Simulation summary

In experiments on W0.5Mo0.5Se2 (monolayer, P63/mmc), the optical gap is 1.65 eV (monolayer, 12 K, photoluminescence). We ran HSE06@PBE on ordered W0.5Mo0.5Se2 [Pmma, #51] (+1% isotropic strain within the (100) plane) and found that its theoretical band-gap energy is 1.18 eV.
We ran DFT (PBE) on Sr3MgNb2O9 [P-3m1, #164] and found that its bulk modulus is 135 GPa.
When Zn4SSe2Te [Pmm2, #25] (uniaxial [100] strain of -2%) is calculated with MACE-MPA-0 (machine-learned potential), the cell volume per atom is 24.1 Å3/atom.
We ran r2SCAN meta-GGA on ordered Sn0.5Ge0.25Si0.25 [P-4m2, #115] and found that its cell volume per atom is 27.9 Å3/atom.
When SnSiO4 [P21] (at 6 GPa) is calculated with DFT (PBE), the hole effective mass (harmonic mean over directions) is 2.034 mₑ.
We ran DFT (PBE) on ZrTa3C4 [Pmmm] (remark: doubtful: the k-mesh, or the interpolation on it, may be too coarse) and found that its electronic density of states at the Fermi level N(E_F) is 0.356 states/eV per atom.
When CaFe4O8 [R-3m, #166] is calculated with optB86b-vdW, the N(E) within ~0.4 eV of E_F is 0.684 states/eV per atom, the spin polarization ratio near the Fermi energy is -98.97 % and the highest spin magnetic moment among all atomic sites is 1.435 Bohr magnetons.
We ran EAM (force field) on Ti2MoFe [P2/m, #10] (uniaxial [001] strain of -2%) (remark: doubtful: it relaxed to a cell whose proportions differ from the given one's by over 8%) and found that its cell volume per atom is 15.3 Å3/atom.
When TiTaW2 [Cmm2, #35] is calculated with EAM (force field), the bulk modulus is 204 GPa.
When HfTaC2 [P4/mmm, #123] (same cell size and shape as VTaC2) is calculated with SevenNet-l3i5 (machine-learned potential), the second-order elastic constant C44 is 156.6 GPa.
When Cs3BiSbCl9 [P3m1] is calculated with PET-OMat-S (machine-learned potential), the cell volume per atom is 36.7 Å3/atom.
When a free-standing 2D crystal of GaSe is calculated with DFT (PBE), the E_vac − E_VBM is 5.83 eV.
When HfZrO4 [I41/a] (+1.5% uniaxial strain along [001]) is calculated with DFT (PBEsol), the theoretical minimum direct band gap is 4.346 eV.
When ordered In0.5Al0.5 [R-3m, #166] is calculated with PET-OMat-S (machine-learned potential) (remark: doubtful: it relaxed to a cell whose proportions differ from the given one's by over 8%), the cell volume per atom is 22.1 Å3/atom.
We ran DFT-LDA on a free-standing 2D crystal of GeSSe (uniaxially strained in-plane by -2.4%, normal to a shortest lattice vector) (remark: doubtful) and found that its vacuum work function is 5.47 eV.
When PbZn4S5 [I-4m2, #119] is calculated with MACE-MPA-0 (machine-learned potential), the lowest optical-branch frequency at the BZ center (negative for an imaginary mode) is 20.39 cm^-1.